Relaxed structures from a DFT study of V on Zn's site in ZnInGaO4 (R3m); ordered model

They can include metastable forms, forms that only their symmetry keeps from distorting, and reference structures, such as a clean host or a free molecule. Many lattices were held, and may come from another functional.

A supercell with the defect (9 Ga, 9 In, 36 O, 1 V and 8 Zn atoms, charge +1, net moment 2 μB), relaxed in r2SCAN:
63
Lattice="-4.9757 -8.6182 0 -9.9514 0 0 3.3171 -3.8303 -8.603" pbc="T T T"
V -6.639 -3.832 -8.481
O -1.655 -10.562 -8.082
O -8.293 -10.532 -8.053
O -4.999 -4.768 -8.082
O 1.677 -4.775 -8.078
O -4.98 -10.535 -8.044
O -6.64 -7.661 -8.045
O -3.309 -7.654 -8.045
O -0.004 -7.655 -8.044
O -1.657 -4.79 -8.045
O -6.638 -3.833 -6.272
Ga -8.295 -10.534 -6.078
Ga -4.979 -10.532 -6.069
O -9.963 -9.58 -6.117
O -6.636 -9.577 -6.088
O -3.311 -9.579 -6.122
Ga -9.957 -7.661 -6.072
Ga -6.634 -7.664 -6.069
Ga -3.318 -7.661 -6.067
O -8.294 -6.698 -6.103
O -4.975 -6.696 -6.122
O -1.665 -6.707 -6.077
Ga -1.661 -4.792 -6.072
O -3.326 -3.839 -6.116
O 0.004 -3.834 -6.102
Ga -11.611 -10.516 -6.045
Ga -8.312 -4.799 -6.043
Ga -4.961 -4.798 -6.045
O -9.947 -7.666 -4.125
O -6.617 -7.662 -4.11
O -3.344 -7.675 -4.108
O -8.265 -4.771 -4.121
O -5.007 -4.777 -4.124
O -1.661 -4.781 -4.125
O -6.641 -1.947 -4.124
O -3.323 -1.918 -4.13
O 0.007 -1.899 -4.11
In -9.949 -9.579 -3.053
In -11.61 -6.702 -3.06
In -3.319 -3.826 -3.053
In -13.27 -9.578 -3.024
In -6.637 -9.577 -3.043
In -8.291 -6.704 -3.046
In -4.979 -6.702 -3.024
In -9.952 -3.827 -3.046
In -6.633 -3.829 -2.992
O -11.606 -8.62 -1.992
O -8.289 -8.618 -1.987
O -6.634 -5.751 -1.969
O -9.947 -5.742 -1.995
O -3.317 -5.74 -1.992
O -8.299 -2.868 -1.97
O -4.967 -2.867 -1.981
O -1.658 -2.868 -1.987
O -4.978 -8.618 -1.876
Zn -11.578 -8.604 -0.024
Zn -8.324 -8.603 -0.023
Zn -9.951 -5.743 -0.019
Zn -6.663 -5.725 -0.003
Zn -3.29 -5.722 -0.024
Zn -8.292 -2.905 -0.004
Zn -4.973 -2.869 -0.013
Zn -1.663 -2.904 -0.023

A supercell with the defect (25 Ga, 25 In, 100 O, 1 V and 24 Zn atoms, charge +1, net moment 2 μB), relaxed in r2SCAN:
175
Lattice="-8.2929 -4.7879 8.603 0 9.5758 8.603 -8.2929 4.7879 -8.603" pbc="T T T"
V -8.293 4.787 -8.481
O -8.293 4.787 -6.273
Ga -9.97 3.82 -6.043
Ga -6.616 3.82 -6.043
Ga -8.293 6.724 -6.043
O -9.921 3.848 -4.123
O -6.665 3.848 -4.123
O -8.293 6.667 -4.123
In -13.266 1.917 -3.055
In -3.321 1.917 -3.055
In -8.293 10.529 -3.055
In -9.948 1.913 -3.037
In -6.638 1.913 -3.037
In -11.61 4.792 -3.037
In -8.293 4.788 -2.979
In -4.976 4.792 -3.037
In -9.955 7.658 -3.037
In -6.631 7.658 -3.037
O -11.604 2.876 -1.988
O -8.293 2.864 -1.97
O -4.982 2.876 -1.989
O -9.959 5.75 -1.97
O -6.627 5.75 -1.97
O -8.293 8.611 -1.989
Zn -13.225 0.01 -0.02
Zn -3.361 0.01 -0.02
Zn -11.603 2.877 -0.012
Zn -8.293 2.866 0.009
Zn -4.983 2.877 -0.012
Zn -1.689 2.905 -0.02
Zn -9.958 5.749 0.009
Zn -6.628 5.749 0.009
Zn -8.293 8.609 -0.012
Zn -6.621 11.448 -0.02
O -8.293 4.788 0.549
O -13.271 1.914 0.551
O -9.957 1.906 0.554
O -6.629 1.906 0.554
O -3.315 1.914 0.551
O -11.62 4.788 0.554
O -4.966 4.787 0.554
O -9.956 7.669 0.554
O -6.63 7.669 0.554
O -8.293 10.536 0.551
Ga -11.603 -0.965 2.529
Ga -8.293 -0.961 2.532
Ga -4.983 -0.965 2.529
O -13.275 -0.01 2.482
O -9.952 -0.003 2.515
O -6.634 -0.003 2.515
O -3.311 -0.01 2.482
Ga -13.269 1.915 2.525
Ga -9.953 1.913 2.526
Ga -6.633 1.913 2.526
Ga -3.317 1.915 2.526
O -14.939 2.872 2.482
O -11.615 2.87 2.507
O -8.293 2.871 2.5
O -4.971 2.87 2.507
O -1.647 2.872 2.482
Ga -14.93 4.798 2.529
Ga -11.613 4.788 2.526
Ga -8.293 4.788 2.525
Ga -4.973 4.788 2.526
Ga -1.656 4.798 2.529
O -13.272 5.747 2.515
O -9.953 5.746 2.5
O -6.633 5.746 2.5
O -3.314 5.747 2.515
Ga -13.272 7.662 2.532
Ga -9.953 7.663 2.526
Ga -6.633 7.663 2.526
Ga -3.314 7.662 2.532
O -11.613 8.62 2.515
O -8.293 8.624 2.507
O -4.973 8.62 2.515
Ga -11.62 10.53 2.529
Ga -8.293 10.534 2.525
Ga -4.966 10.531 2.529
O -9.957 11.501 2.481
O -6.629 11.501 2.481
O -11.621 -0.952 4.481
O -8.293 -0.959 4.487
O -4.965 -0.952 4.481
O -13.279 1.909 4.473
O -9.953 1.918 4.478
O -6.633 1.918 4.478
O -3.307 1.909 4.473
O -14.928 4.775 4.481
O -11.608 4.785 4.477
O -8.293 4.788 4.476
O -4.978 4.785 4.478
O -1.658 4.775 4.481
O -13.27 7.661 4.487
O -9.949 7.66 4.477
O -6.637 7.66 4.477
O -3.316 7.661 4.487
O -11.6 10.54 4.481
O -8.293 10.546 4.473
O -4.986 10.54 4.481
In -9.952 0.006 5.549
In -6.634 0.006 5.549
In -13.264 5.742 5.549
In -3.322 5.742 5.549
In -11.605 8.615 5.549
In -4.981 8.615 5.549
In -8.293 -2.868 5.574
In -11.608 2.874 5.551
In -8.293 2.876 5.553
In -4.978 2.874 5.551
In -9.949 5.744 5.553
In -6.637 5.744 5.553
In -14.923 8.615 5.574
In -8.293 8.616 5.551
In -1.663 8.615 5.574
O -9.957 -1.911 6.62
O -6.629 -1.911 6.62
O -11.609 0.961 6.617
O -8.293 0.96 6.614
O -4.977 0.961 6.617
O -13.265 3.829 6.617
O -9.951 3.831 6.617
O -6.635 3.831 6.617
O -3.321 3.829 6.617
O -14.927 6.696 6.62
O -11.608 6.702 6.614
O -8.293 6.702 6.617
O -4.978 6.702 6.614
O -1.659 6.696 6.62
O -13.263 9.578 6.62
O -9.949 9.573 6.617
O -6.637 9.573 6.617
O -3.324 9.579 6.62
Zn -6.604 -1.883 8.583
Zn -11.607 0.968 8.591
Zn -8.293 0.977 8.582
Zn -4.978 0.968 8.591
Zn -13.258 3.827 8.591
Zn -9.947 3.833 8.589
Zn -6.639 3.833 8.589
Zn -3.328 3.827 8.591
Zn -11.593 6.693 8.582
Zn -8.293 6.698 8.589
Zn -4.993 6.693 8.582
Zn -1.672 6.66 8.583
Zn -9.944 9.568 8.591
Zn -6.642 9.568 8.591
O -8.293 -2.9 9.121
O -14.951 8.632 9.121
O -1.636 8.632 9.121
O -9.943 0.009 9.16
O -6.643 0.009 9.161
O -11.603 2.877 9.163
O -8.293 2.878 9.168
O -4.983 2.877 9.163
O -13.256 5.748 9.16
O -9.947 5.743 9.168
O -6.639 5.743 9.168
O -3.33 5.748 9.16
O -11.607 8.606 9.16
O -8.293 8.61 9.163
O -4.979 8.606 9.16
O -8.293 0.97 11.137
Ga -8.293 2.882 11.142
O -9.949 3.832 11.132
O -6.636 3.832 11.132
Ga -9.944 5.741 11.142
Ga -6.642 5.741 11.142
O -11.6 6.697 11.137
O -8.293 6.701 11.132
O -4.986 6.697 11.137
O -8.293 2.892 13.112
O -9.935 5.736 13.112
O -6.651 5.736 13.112
O -8.293 4.788 15.335

A supercell with the defect (9 Ga, 9 In, 36 O, 1 V and 8 Zn atoms, charge +1, net moment 2 μB), relaxed in HSE06:
63
Lattice="-4.9688 -8.6062 0 -9.9376 0 0 3.3125 -3.825 -8.6122" pbc="T T T"
V -6.629 -3.827 -8.491
O -1.653 -10.553 -8.086
O -8.281 -10.518 -8.053
O -4.997 -4.76 -8.086
O 1.68 -4.766 -8.081
O -4.971 -10.521 -8.046
O -6.629 -7.65 -8.046
O -3.305 -7.645 -8.046
O -0.002 -7.645 -8.046
O -1.654 -4.783 -8.046
O -6.628 -3.828 -6.273
Ga -8.283 -10.52 -6.082
Ga -4.971 -10.517 -6.072
O -9.951 -9.568 -6.115
O -6.626 -9.564 -6.088
O -3.304 -9.566 -6.119
Ga -9.943 -7.65 -6.076
Ga -6.624 -7.654 -6.072
Ga -3.313 -7.651 -6.07
O -8.282 -6.687 -6.1
O -4.967 -6.686 -6.119
O -1.663 -6.698 -6.077
Ga -1.659 -4.786 -6.076
O -3.323 -3.835 -6.115
O 0.006 -3.829 -6.099
Ga -11.595 -10.502 -6.043
Ga -8.3 -4.793 -6.042
Ga -4.954 -4.792 -6.043
O -9.933 -7.655 -4.128
O -6.605 -7.653 -4.111
O -3.339 -7.666 -4.108
O -8.253 -4.765 -4.123
O -4.999 -4.772 -4.125
O -1.658 -4.775 -4.128
O -6.632 -1.944 -4.126
O -3.318 -1.916 -4.133
O 0.007 -1.895 -4.11
In -9.934 -9.566 -3.063
In -11.593 -6.693 -3.07
In -8.279 -6.696 -3.056
In -9.938 -3.822 -3.056
In -3.314 -3.821 -3.063
In -13.251 -9.565 -3.03
In -6.627 -9.564 -3.049
In -4.971 -6.694 -3.029
In -6.623 -3.824 -3.002
O -11.589 -8.608 -2.007
O -8.277 -8.607 -2.002
O -9.932 -5.735 -2.01
O -6.624 -5.743 -1.985
O -3.312 -5.733 -2.007
O -8.286 -2.866 -1.985
O -4.959 -2.863 -1.996
O -1.655 -2.865 -2.002
O -4.97 -8.607 -1.877
Zn -11.563 -8.593 -0.03
Zn -8.31 -8.592 -0.03
Zn -9.936 -5.736 -0.025
Zn -6.651 -5.719 -0.011
Zn -3.287 -5.716 -0.03
Zn -8.279 -2.9 -0.011
Zn -4.966 -2.866 -0.019
Zn -1.66 -2.899 -0.03

A supercell with the defect (9 Ga, 9 In, 36 O, 1 V and 8 Zn atoms, charge +1, net moment 2 μB), relaxed in PBEsol:
63
Lattice="-4.9748 -8.6167 0 -9.9497 0 0 3.3166 -3.8296 -8.5971" pbc="T T T"
Zn -3.344 -9.557 -8.592
Zn -4.975 -6.733 -8.592
V -6.644 -3.837 -8.465
O -1.645 -10.593 -8.089
O 1.692 -4.765 -8.098
O -5.021 -4.743 -8.088
O -8.287 -10.527 -8.05
O -4.98 -10.533 -8.042
O -6.639 -7.661 -8.042
O -3.305 -7.652 -8.045
O -0.003 -7.655 -8.043
O -1.657 -4.789 -8.044
O -6.642 -3.837 -6.289
Ga -8.29 -10.532 -6.075
Ga -4.975 -10.529 -6.065
O -9.963 -9.58 -6.124
O -6.632 -9.575 -6.081
O -3.303 -9.579 -6.137
Ga -9.954 -7.659 -6.071
Ga -6.63 -7.662 -6.065
Ga -3.316 -7.66 -6.062
O -8.291 -6.688 -6.112
O -4.97 -6.69 -6.137
O -1.665 -6.707 -6.072
Ga -1.66 -4.792 -6.071
O -3.327 -3.84 -6.123
O 0.013 -3.838 -6.111
Ga -11.607 -10.517 -6.027
Ga -8.308 -4.797 -6.027
Ga -4.96 -4.795 -6.024
O -9.942 -7.665 -4.125
O -6.613 -7.656 -4.106
O -3.351 -7.68 -4.1
O -8.259 -4.768 -4.109
O -5.01 -4.779 -4.111
O -1.659 -4.778 -4.125
O -6.643 -1.95 -4.113
O -3.324 -1.919 -4.128
O 0.013 -1.899 -4.106
In -11.608 -6.702 -3.063
In -13.27 -9.577 -3.009
In -9.948 -9.577 -3.05
In -6.638 -9.577 -3.041
In -8.289 -6.704 -3.04
In -4.979 -6.704 -3.007
In -9.95 -3.827 -3.039
In -6.632 -3.829 -2.973
In -3.318 -3.827 -3.049
O -11.606 -8.617 -1.991
O -8.291 -8.617 -1.988
O -6.633 -5.753 -1.958
O -9.947 -5.743 -1.995
O -3.315 -5.742 -1.99
O -8.299 -2.866 -1.958
O -4.964 -2.865 -1.978
O -1.658 -2.871 -1.987
O -4.982 -8.622 -1.848
Zn -11.575 -8.596 -0.025
Zn -8.324 -8.599 -0.028
Zn -13.234 -5.724 -0.024
Zn -9.947 -5.741 -0.023
Zn -4.969 -2.868 -0.014
Zn -1.661 -2.906 -0.027
